Simulation summary

| Compound | Space group | Case | Functional | Cell volume per atom [Å³/atom] | measured |
|---|---|---|---|---|---|
| Au2Mo3Ta | No. 38 | - | PBEsol | 16.1 | - |
| LaLi3As2 | No. 164 | - | MS1 | 19.1 | - |
| Re3Ir | No. 221 | - | r²SCAN | 14.5 | - |
| SrPtSiGe2 | Fmm2 | - | SevenNet-l3i5 (machine-learned potential) | 20.3 | - |
| AlCuRu | No. 129 | - | SevenNet-0 (machine-learned potential) | 13.2 | - |
| ZnCdMg2SeS3 | No. 6 | - | OFR2 | 22.9 | - |
| AlRu3Ti4 | No. 123 | - | AM05 | 14.4 | - |
| Fe2BaC2 | No. 139 | (001) plane strained biaxially by -1.5% | PBEsol | 13.2 | - |
| Al6AsP2Sb3 | No. 12 | - | PET-OMAD-S (machine-learned potential) | 19.6 | - |
| Zn2PtNiSr | No. 63 | - | PBEsol | 18.1 | - |
| Hg3ZnTe4 | Amm2 | at 4 GPa | r2SCAN+D4 | 30.8 | - |
| ZrHf2N | No. 65 | uniaxially strained by +2.4% along [010] | r²SCAN | 17.9 | - |
| Ga2CO | No. 122 | - | r²SCAN | 12.1 | - |
| tetragonal BaO2 | I4/mmm | - | WC | 16.2 | volume = 16.52 Å³/atom (diffraction) |
| trirutile Bi2MgO6 | - | - | BEEF-vdW | 13.5 | - |
| wurtzite MgSe | P63mc | - | SevenNet-0+D3(BJ) (machine-learned potential) | 26.0 | - |
| B6N2P2SbAs | P1 | - | r²SCAN | 11.9 | - |
| CdPb4TeSe4 | No. 87 | - | PBEsol | 28.2 | - |
| Cd5Se3Te2 | R3m | -0.75% uniaxial strain along [0001] | N12 | 30.8 | - |
| CdEu4Ba | No. 123 | - | PBEsol | 37.4 | - |
| AlGa2InAs4 | No. 156 | - | PBEsol | 24.0 | - |
| In4Al2PSb5 | P3m1 | - | revTPSS | 31.5 | - |
| ordered Sc0.25Al0.75N | No. 160 | - | PBEsol | 11.4 | - |
| CoMnLa2Si6 | No. 38 | (001) plane strained biaxially by -0.75% | PBEsol | 16.5 | - |